BEEF-vdW run on L10 CoPt, [110] axis strained uniaxially by +2.4% (remark: without LO-TO splitting) finished: top optical phonon = 202 cm⁻¹
DFT (PBEsol) run on intermetallic Ta3VPd4 [I4mm, tetragonal] finished: volume = 15.6 Å³ per atom
DFT (PBEsol) run on potassium tantalum arsenide KTaAs2 [I-42d, tetragonal], (001) plane strained biaxially by +1.6%, remaining dimensions unchanged finished: energy relative to the unstrained cell = 2.950 meV/atom, mean in-plane stress, positive in tension = 0.846 GPa
HSE06+D3(BJ) run on Tl2O2ClI [Pmm2], +1.2% biaxial strain in the (001) plane finished: computed smallest direct gap = 0.914 eV, energy relative to the unstrained cell = 2.326 meV/atom, mean in-plane stress, positive in tension = 1.444 GPa
DFT (PBEsol) run on hexagonal WSi2, -1% equibiaxial strain in (10-10) finished: volume = 13.1 Å³ per atom [observed: unstrained WSi2 (I4/mmm): volume 13.48 Å³/atom (diffraction)]
hybrid DFT (HSE06) run on CuAlSnSe4 [I-4] finished: lattice constant a = 5.661 Å, lattice constant c = 11.11 Å, density = 4.900 g/cm³, mean distance to the nearest neighbour = 2.435 Å
PET-OMAD-S (machine-learned potential) run on intermetallic Ta2CrIr [P4/mmm, tetragonal], -3.6% equibiaxial strain in (001) (remark: without LO-TO splitting) finished: top optical phonon = 265 cm⁻¹
Hartree-Fock+SOC run on strontium lead sulfide SrPb3S4 [R-3m, rhombohedral], [1-100] axis strained uniaxially by -0.5% finished: computed band gap = 5.97 eV